Computed values

At the r2SCAN level, GdGa3O6 in C2/m shows a largest local magnetic moment (spin contribution) of 6.749 μB.

At the r2SCAN level, RbAg2FeV2O8 in P-3 (remark: not the ground state) shows a largest local magnetic moment (spin contribution) of 4.051 μB. Experimentally, it has an ordered moment of 3.3 μB (for Fe, 1.5 K, neutron powder diffraction).